Calculated properties

crystal  space group  case  theory  remark  bulk modulus [GPa]  experiment
ordered NaBr₀.₅I₀.₅  R-3m, rhombohedral  -  r2SCAN  -  19  -
Sr-Au-Zn-Ga compound SrAuZn₂Ga  I4mm, tetragonal  -  PET-OMat-S (machine-learned potential)  -  56  -
barium lanthanum iron oxide (BaLaFe₂O₆)  P4/mmm, tetragonal  -  PET-OMat-S (machine-learned potential)  -  143  -
Hf-In compound Hf₅In₁₁  P4mm, tetragonal  -  MACE-MPA-0 (machine-learned potential)  -  84  -
Nb-Mo compound NbMo₈  I4/mmm, tetragonal  -  PBEsol  -  269  -
Sc-Ag-In compound Sc₃Ag₂In  P4/mmm, tetragonal  -  PET-OMat-S (machine-learned potential)  -  74  -
Sc-Ta-Ga compound ScTa₂Ga₄  I4/mmm, tetragonal  constrained to the ScV₂Ga₄ lattice  MACE-MPA-0 (machine-learned potential)  -  241  -
Fe-Ni compound Fe₂Ni  Immm, orthorhombic  -  r2SCAN  doubtful: it relaxed to a cell whose proportions differ from the given one's by over 8%  186  Fe2Ni (alloy, Fm-3m): bulk modulus = 101.6 GPa (298 K, adiabatic)
scandium antimonide (Sc₅Sb)  Cmmm, orthorhombic  -  MACE-MPA-0 (machine-learned potential)  -  58  -
Y2S2Te  P-3m1  -  r2SCAN  -  66  -
Zr-Fe-Sn compound ZrFe₂Sn  Fm-3m, cubic  -  PET-OMat-S (machine-learned potential)  -  149  -
Ba-Sn compound Ba₅Sn  P4/mmm, tetragonal  constrained to the Ba₅Ga lattice  r2SCAN  -  12  -
ordered InGaS₂.₅Se₀.₅  C2, monoclinic  -  r2SCAN  -  85  -
Ag2Sn3  P63/mmc  -  PBEsol  -  70  -
ordered Hg₀.₅Zn₀.₅Se₀.₂₅Te₀.₇₅  P3m1, trigonal  -  PET-OMat-S (machine-learned potential)  -  39  -
Cr-Au-Pd compound CrAuPd₆  P4/mmm, tetragonal  -  PBEsol  not the ground state  194  -
Rb5RhTeO2  P4/mmm  -  BEEF-vdW  -  18  -
Co-Pt-Ni compound Co₃PtNi₄  P4/mmm, tetragonal  -  MACE-MPA-0 (machine-learned potential)  -  224  -
C₂₀F₁₈N₄  P-1, triclinic  -  PET-MAD-S 1.6+D3(BJ) (machine-learned potential)  -  9  -
rubidium iridium sulfide (Rb₄IrS₄)  C2/m, monoclinic  constrained to the Cs₄IrS₄ lattice  r2SCAN  -  10  -
ordered Mg₀.₂Cd₀.₄Zn₀.₄O  P1, triclinic  -  SevenNet-0 (machine-learned potential)  -  109  -
Hf-Ag-Zn compound HfAgZn₂  Fm-3m, cubic  -  vdW-DF-cx  -  113  -
FePt5  C2/m  -  PET-OMat-S (machine-learned potential)  -  166  -
Hf-V-Mo compound HfV₄Mo  Cmmm, orthorhombic  constrained to the TiV₄Mo lattice  PET-OMat-S (machine-learned potential)  -  200  -
Mo-Ru-Cu compound Mo₃Ru₂Cu₃  R32, rhombohedral  -  MACE-MPA-0 (machine-learned potential)  -  240  -
BaSrAg2PSb  Imm2  -  SevenNet-0 (machine-learned potential)  -  47  -
ordered Cd₀.₈Zn₀.₂Se₀.₂Te₀.₈  Cm, monoclinic  -  r2SCAN  -  44  -
AgPd2Zn  P4/mmm  started as Cmmm  PBEsol  doubtful: differences from other cells or methods may come from unequal k-meshes, smearings or other settings  161  -
WRu2Zn  P4/mmm  -  HSE12  -  247  -
ordered Cs₀.₅Rb₀.₅Te₀.₅Se₀.₅  P3m1, trigonal  -  PET-OMat-S (machine-learned potential)  -  11  -
Ca₃SbBrCl₂  P4/mmm, tetragonal  -  BEEF-vdW  -  31  -
Zn-Pt-Sn compound Zn₂PtSn  Cmc2₁, orthorhombic  -  MACE-MPA-0 (machine-learned potential)  -  81  -